Calculated properties

ordered GeS₀.₂Te₀.₈ (R3̄m, #166) was studied in SevenNet-l3i5 (machine-learned potential), where its average volume per atom equals 26 Å³/atom.
Mg6 O8 Ti1 (Fm3̄m, #225) was studied in TM, where its computed lowest direct band-gap energy E_dir equals 3.740 eV.
Within LDA, Cd3 S1 Te2 (Imm2, #44) (-3% biaxial strain in the (001) plane) is found to have an electron effective mass of 0.06 m0.
Within GGA-PBEsol, Rb4AuH3 (Fmmm) (on the lattice of Cs4AuH3) is found to have a computed band gap of 1.9 eV.
Within HSE06, Fe5Pt4Ni (P4/mmm) (+1.5% uniaxial strain along [001], other dimensions held) is found to have a density of electronic states g(E) within roughly 0.2 eV on either side of the Fermi level of 0.360 states/eV per atom, a spin polarization around the Fermi energy of -41.01 %, a highest spin moment of any atom of 3.535 μ_B and a σ_uniaxial (tensile > 0) of 4.155 GPa.
Mo3 Ti1 (R3̄m, #166) (-3% biaxial strain in the (11-20) plane) was studied in SevenNet-0 (machine-learned potential), where its E(ε) − E(0) equals 11.63 meV per atom and its half-trace of the in-plane stress tensor (compression negative) equals -3.807 GPa.
Heusler MnNi2Sb (Fm-3m) (-1% uniaxial strain along [001]) was studied in LDA, where its magnetic moment per atom equals 1.0 μ_B/atom. Experiment gives unstrained MnNi2Sb (Fm-3m) a saturation moment per atom of 0.805 μB (low-temperature magnetization).
Hf1 La4 O10 Zr1 (Amm2, #38) was studied in MACE-MPA-0 (machine-learned potential), where its bulk modulus B0 equals 117 GPa.